DFT results

Task: estimate the Boltzmann equation in r²SCAN result for chalcopyrite silver gallium selenide in I-42d.
Answer: off-diagonal fraction κ_OD/κ_L at 300 K (BTE, r2SCAN) 15.29 %, κ_ph anisotropy (most conductive over least conductive direction) at T = 300 K in r2SCAN 1.11, lattice thermal conductivity along the least conductive direction at 300 K (r2SCAN) 0.75 W m-1 K-1, mean phonon Γ/ω (r2SCAN, 300 K) 5.1 % and average κ_L at 300 K (BTE, r2SCAN) 0.81 W m-1 K-1
Measurements on AgGaSe2 (I-42d) find a thermal conductivity of 1 W/(m K) (295 K).

Q: What does Boltzmann equation in r²SCAN+rVV10 give for Ca3SnSe4 in P4/mmm?
A: The off-diagonal fraction κ_OD/κ_L at 300 K (BTE, r2SCAN) is 5.29 %, the ratio of maximum to minimum directional lattice thermal conductivity at 300 K from the Boltzmann transport equation with the r2SCAN functional is 2.12, the lattice thermal conductivity along the least conductive direction at 300 K (BTE, r2SCAN) is 2.49 W m-1 K-1, the average frequency-normalised phonon linewidth at 300 K (Boltzmann transport, r2SCAN) is 2.49 % and the average κ_L at 300 K (BTE, r2SCAN) is 4.35 W m-1 K-1.